Simulation summary

At the HSEsol level, CuFNSc (P3m1) shows a calculated direct band gap of 3.179 eV. At the PBEsol0 level, C₃GeSi₃Sn (C2) (under biaxial strain of +3% in the (001) plane) shows a calculated direct band gap of 1.740 eV. At the DFT-PBEsol level, GeSc₂SeTe₃ (Imm2) (-1.5% uniaxial strain parallel to [001]) (remark: doubtful: the gap is so narrow that the bands may be crossed or inverted) shows a calculated direct band gap of 0.103 eV. At the HSE06@PBE level, BaCdOS (Cmcm) (with the lattice vectors of BaZnOS) shows a calculated direct band gap of 3.062 eV. At the HSE06@PBE level, orthorhombic CaCl2 (Pnnm) shows a calculated direct band gap of 6.905 eV. In experiments on it, the band gap is 10.5 eV (single crystal, XPS and quantum yield). At the GW (G₀W₀@PBE) level, ordered Ge₀.₁₂₅Si₀.₈₇₅ (I-42m) shows a calculated direct band gap of 1.155 eV. At the GW (G₀W₀@PBE) level, fluorite CaF₂ shows a calculated direct band gap of 10.91 eV. In experiments on CaF2 (Fm-3m), the smallest direct gap is 12.1 eV (far-UV reflectance). According to DFT-PBEsol, HfO₈TiZr₂ (I-42m) ((110) plane strained biaxially by -3%, remaining dimensions unchanged) has a calculated direct band gap of 3.579 eV.